Calculated properties

According to AM05, the Pt-Co-Al compound PtCo2Al (I-4m2, #119) has a density of states within about 0.2 eV of the Fermi energy of 1.054 states/eV per atom, a Fermi-surface average of vF of 2.238 10⁵ m/s, a spin polarization around the Fermi energy of -63.09 % and a maximum site-projected spin moment of 1.482 Bohr magnetons.
According to hybrid DFT (HSE06), La2NiSb (lanthanum nickel antimonide) (Amm2, #38) has a density of states within about 0.2 eV of the Fermi energy of 0.784 states/eV per atom, a Fermi-surface average of vF of 2.499 10⁵ m/s, an isotropic shear modulus μ (Hill approximation) of 27.90 GPa, an isotropic Young's modulus in the Voigt–Reuss–Hill (VRH) scheme of 72.34 GPa, a Hill-averaged Poisson ratio of 0.296 and a polycrystalline longitudinal sound velocity of 3.746 km/s.
According to HISS+SOC, the Ta-Pd-Al compound TaPd2Al (P4/mmm, #123) (+1% (001) biaxial strain) has a density of states within about 0.2 eV of the Fermi energy of 0.479 states/eV per atom, a Fermi-surface average of vF of 6.331 10⁵ m/s, an energy difference ΔE with respect to the unstrained lattice of 1.348 meV atom⁻¹ and a direction-averaged in-plane stress σip (positive for tension) of 2.011 GPa.
At the r²SCAN+SOC level, the Sr-Au-Sn compound SrAuSn (P4/nmm, #129) (cell parameters taken from SrRhSn) (remark: doubtful: the average over energy may be far from the value at the Fermi level itself, and can even change the other way) shows a density of states within about 0.2 eV of the Fermi energy of 0.575 states/eV per atom.
At the DFT (LDA) level, MgY2Au (P4/mmm) shows a density of states within about 0.2 eV of the Fermi energy of 0.800 states/eV per atom and a Fermi-surface average of vF of 3.310 10⁵ m/s.
According to DFT (PBEsol), CuAu2InSb2 (P-4m2) (on the lattice of AgAu2InSb2) has a density of states within about 0.2 eV of the Fermi energy of 0.354 states/eV per atom, a direction-averaged Drude plasma frequency of 4.572 eV, a free-carrier plasma energy in the ab plane of 4.466 eV, a c-axis Drude plasma frequency of 4.776 eV, an orientation-averaged ρλ product of 18.12 10⁻¹⁶ Ω m² and a resistivity–mean free path product in the basal plane of 18.68 10⁻¹⁶ Ω m².
At the DFT (r2SCAN) level, the In-Cu-Sn compound InCu2Sn4 (R-3m, #166) (+2% (11-20) biaxial strain) shows a density of states within about 0.2 eV of the Fermi energy of 0.382 states/eV per atom, an energy difference ΔE with respect to the unstrained lattice of 4.440 meV atom⁻¹ and a direction-averaged in-plane stress σip (positive for tension) of 1.577 GPa.
At the DFT (LDA) level, ZnSe (Fm-3m) shows a density of states within about 0.2 eV of the Fermi energy of 0.353 states/eV per atom and a Fermi-surface average of vF of 5.171 10⁵ m/s.
At the DFT (PBEsol) level, HfVAl2 (P4/mmm) shows a density of states within about 0.2 eV of the Fermi energy of 0.667 states/eV per atom, a Fermi-surface average of vF of 3.665 10⁵ m/s, an isotropic shear modulus μ (Hill approximation) of 73.15 GPa, an isotropic Young's modulus in the Voigt–Reuss–Hill (VRH) scheme of 184.9 GPa, a C11 of 241.1 GPa and a C12 of 57.54 GPa.
According to hybrid DFT (HSE06), the Ni-Nb-V compound Ni4NbV3 (I4/mmm, #139) has a density of states within about 0.2 eV of the Fermi energy of 0.576 states/eV per atom.
At the DFT (r2SCAN) level, alpha-Ti (P63/mmc, #194) shows a density of states within about 0.2 eV of the Fermi energy of 0.932 states/eV per atom, a Fermi-surface average of vF of 3.113 10⁵ m/s, a direction-averaged Drude plasma frequency of 3.902 eV, a free-carrier plasma energy in the ab plane of 3.846 eV, a c-axis Drude plasma frequency of 4.011 eV and an orientation-averaged ρλ product of 12.11 10⁻¹⁶ Ω m². Experiment gives it a plasma energy of 2.52 eV (Drude fit by eye to infrared optical constants).
At the DFT (r2SCAN) level, the Y-Pt-Cu compound YPt2Cu (I4/mmm, #139) shows a density of states within about 0.2 eV of the Fermi energy of 0.300 states/eV per atom, a Fermi-surface average of vF of 7.012 10⁵ m/s, a direction-averaged Drude plasma frequency of 5.055 eV, a free-carrier plasma energy in the ab plane of 5.074 eV, a c-axis Drude plasma frequency of 5.017 eV and an orientation-averaged ρλ product of 14.91 10⁻¹⁶ Ω m².
At the mBEEF level, Mn3Ga2Al (Cmmm) (+3% shear strain between [010] and [001]) shows a density of states within about 0.2 eV of the Fermi energy of 0.467 states/eV per atom, a spin polarization around the Fermi energy of -36.82 % and a maximum site-projected spin moment of 2.930 Bohr magnetons.
According to r²SCAN+D4, the Ba-Cu-Au compound Ba2CuAu (P63/mmc, #194) has a density of states within about 0.2 eV of the Fermi energy of 0.647 states/eV per atom.
At the r²SCAN+D3(BJ) level, rock-salt HgO (Fm-3m) shows a density of states within about 0.2 eV of the Fermi energy of 0.368 states/eV per atom and a Fermi-surface average of vF of 3.017 10⁵ m/s.
According to DFT (PBEsol), the Co-Pt compound CoPt (P4/nmm, #129) (cell parameters taken from RuPt) has a density of states within about 0.2 eV of the Fermi energy of 1.075 states/eV per atom, a Fermi-surface average of vF of 3.649 10⁵ m/s, a spin polarization around the Fermi energy of -58.69 % and a maximum site-projected spin moment of 1.940 Bohr magnetons. In experiments on unstrained CoPt (CuAuI type, P4/mmm), the ordered moment is 1.6 μB (for Co, ordered).
According to WC, TaPt2 (I4/mmm) has a density of states within about 0.2 eV of the Fermi energy of 0.414 states/eV per atom and a Fermi-surface average of vF of 5.120 10⁵ m/s.
According to r²SCAN+rVV10, SnGe (tin germanide) (C2/m, #12) has a density of states within about 0.2 eV of the Fermi energy of 0.013 states/eV per atom.
According to DFT (LDA), HgP2 (mercury phosphide) (P63/mmc, #194) (pressure: 2 GPa) has a density of states within about 0.2 eV of the Fermi energy of 0.060 states/eV per atom.
At the SCAN level, the Au-Al compound Au3Al (P63/mmc, #194) shows a density of states within about 0.2 eV of the Fermi energy of 0.309 states/eV per atom.
At the PBEsol+SOC level, the La-Y-Cu-Zn compound LaYCuZn (F-43m, #216) (cell parameters taken from LaYAgZn) shows a density of states within about 0.2 eV of the Fermi energy of 1.005 states/eV per atom and a Fermi-surface average of vF of 3.066 10⁵ m/s.
At the DFT (PBEsol) level, the Mn-Au-Ga compound MnAuGa (P63/mmc, #194) shows a density of states within about 0.2 eV of the Fermi energy of 0.571 states/eV per atom, a spin polarization around the Fermi energy of -44.69 % and a maximum site-projected spin moment of 3.548 Bohr magnetons.
According to DFT (PBEsol), SrInGe (strontium indium germanide) (C2/m, #12) has a density of states within about 0.2 eV of the Fermi energy of 0.266 states/eV per atom, an isotropic shear modulus μ (Hill approximation) of 23.80 GPa, an isotropic Young's modulus in the Voigt–Reuss–Hill (VRH) scheme of 60.47 GPa, a direction-averaged Drude plasma frequency of 3.258 eV, an orientation-averaged ρλ product of 32.88 10⁻¹⁶ Ω m² and a Hill-averaged Poisson ratio of 0.271.
At the r²SCAN+rVV10 level, the Sc-Rh-Ni compound Sc3RhNi2 (P4/mmm, #123) shows a density of states within about 0.2 eV of the Fermi energy of 0.550 states/eV per atom.
According to OFR2, the Mg-Zr compound Mg3Zr2 (R-3m, #166) (+3% (0001) biaxial strain) has a density of states within about 0.2 eV of the Fermi energy of 0.631 states/eV per atom, an energy difference ΔE with respect to the unstrained lattice of 14.94 meV atom⁻¹ and a direction-averaged in-plane stress σip (positive for tension) of 3.611 GPa.
According to TPSS, α-ThSi2-type LaSi2 (I41/amd) has a density of states within about 0.2 eV of the Fermi energy of 0.518 states/eV per atom.
At the DFT (LDA) level, CuAg3In2 (P2/m) shows a density of states within about 0.2 eV of the Fermi energy of 0.287 states/eV per atom.
According to WC, the Ru-Rh-Al compound RuRh3Al4 (P4/mmm, #123) has a density of states within about 0.2 eV of the Fermi energy of 0.216 states/eV per atom.
At the MS1 level, TiCuGaAl (Pmmm) (on the lattice of HfCuGaAl) shows a density of states within about 0.2 eV of the Fermi energy of 0.481 states/eV per atom and a Fermi-surface average of vF of 4.557 10⁵ m/s.
According to DFT (LDA), CaGaN (calcium gallium nitride) (P42/mmc, #131) has a density of states within about 0.2 eV of the Fermi energy of 0.330 states/eV per atom.
At the DFT (r2SCAN) level, VMoN (vanadium molybdenum nitride) (Imma, #74) shows a density of states within about 0.2 eV of the Fermi energy of 0.457 states/eV per atom, a direction-averaged Drude plasma frequency of 3.374 eV and an orientation-averaged ρλ product of 16.57 10⁻¹⁶ Ω m².
According to N12, the Au-Ag-In compound AuAgIn (P4/nmm, #129) has a density of states within about 0.2 eV of the Fermi energy of 0.336 states/eV per atom.